[hybrid DFT (HSE06)] CuTiNbO5 (space group P2_1): calculated band gap = 2.52 eV
[hybrid DFT (HSE06)] K2(NO3)(N3) (space group P-421m): calculated band gap = 3.33 eV
[hybrid DFT (HSE06)] Na2InHf2N4F (space group R-3m): calculated band gap = 3.77 eV
[DFT (r2SCAN)] Ni8BeGe3 (space group Pm): calculated band gap = 0.00 eV
[r2SCAN+rVV10] HgTaSe2 (space group P-6m2): calculated band gap = 0.00 eV
[r2SCANh] BaPbTi2O6 (space group I4mm): calculated band gap = 3.10 eV
[hybrid DFT (HSE06)] LiAlW2Si3N8 (space group Cm): calculated band gap = 2.22 eV
[evGW0] YAlSe2S (space group Pnma): calculated band gap = 3.03 eV
[r2SCANh] α-magnesium sesquicarbide: calculated band gap = 2.52 eV
[DFT (r2SCAN)] Mg2Rh3Si (space group R-3m): calculated band gap = 0.00 eV
[hybrid DFT (HSE06)] In2SbP (space group I-42d): calculated band gap = 0.70 eV
[DD-r2SCANH with spin-orbit coupling] gallium(III) selenide (Ga2Se3) (space group P3_1): calculated band gap = 2.23 eV [experiment: Ga2Se3 (Cc): band gap 2.28 eV (optical absorption edge)]
[DD-r2SCANH with spin-orbit coupling] CuAlSi2As4 (space group I-4): calculated band gap = 1.37 eV
[hybrid DFT (HSE06)] ZnCoSe2 (space group P-4m2): calculated band gap = 3.11 eV
[hybrid DFT (HSE06)] Gd2Ni2O7 (space group Fd-3m): calculated band gap = 1.65 eV
[GW (G₀W₀@r2SCAN)] MgSi2B6 (space group R3m): calculated band gap = 3.12 eV